First-principles data

Q: What does r2SCAN give for BaAl2O4 [I-4]?
A: The ρ is 3.80 g/cm³, the energy above the lowest-energy combination of other phases is 55 meV per atom and the cohesion energy is 6.21 eV atom⁻¹.
When BaAl2O4 (P63) is measured, the density is 3.99 g/cm³.

Task: estimate the r2SCAN result for Zr7Mn2Te2 [Imm2].
Answer: modulus of rigidity 45 GPa and tensile modulus 117 GPa

Task: estimate the HSE06 result for GeSi2O6 [P3_2].
Answer: calculated E_gap 6.51 eV

Q: What does PBE give for Nb2BN [Cmcm]?
A: The volume per atom is 11.1 A^3/atom.

Task: estimate the PBE result for VRhP [Pnma].
Answer: maximum on-site magnetic moment 0.79 μB, magnetization 0.00 T, magnitude of the spin polarization at the Fermi level 0.0 % and min(E_non-FM) − EFM -4 meV per magnetic atom

Q: What does r2SCAN give for YH3 [Pm-3m]?
A: The volume per atom is 19.1 A^3/atom.
When YH3 (P-3c1) is measured, the volume is 9.57 Å³/atom (diffraction).

Q: What does r²SCAN+D4 give for POF2 [P2_1]?
A: The E_form is -2.41 eV atom⁻¹.

Task: estimate the HSE06 result for NaB3O5 [C2].
Answer: calculated Eg (direct) 6.35 eV, ρ 2.21 g/cm³ and energy above the lowest-energy combination of other phases 65 meV per atom
Experimentally, (Na2O)0.25(B2O3)0.75 (alloy, amorphous) has a density of 2.266 g/cm³ (annealed glass, batch composition, Archimedes in kerosene).

Q: What does r²SCAN+rVV10 give for Cs2HgNiBr6 [Fm-3m]?
A: The volume per atom is 30.6 A^3/atom.

Task: estimate the r²SCAN+U result for Fe3CrO6 [Cmc2_1].
Answer: volume per atom 10.6 A^3/atom

Task: estimate the HSE06 result for AlICl2 [C2/m].
Answer: calculated E_gap 4.85 eV

Task: estimate the HSE06 result for Ba3Se4I2 [C2/c].
Answer: calculated E_gap 2.53 eV

Q: What does r2SCAN give for Ac6CoInGa [Immm]?
A: The net magnetic moment μ is 0.00 Bohr magnetons per atom.

Q: What does r²SCAN+rVV10 give for GdBrCl [P3m1]?
A: The maximum on-site magnetic moment is 7.30 μB, the magnetization is 1.12 T and the min(E_non-FM) − EFM is 0.0 meV per magnetic atom.

Q: What does r2SCAN give for ThCo4Sb [F-43m]?
A: The volume per atom is 16.0 A^3/atom.

Task: estimate the PBE with ACBN0's U's result for CaTiO3 [R-3c].
Answer: mean ACBN0 U_p of the most electronegative anion 8.6 eV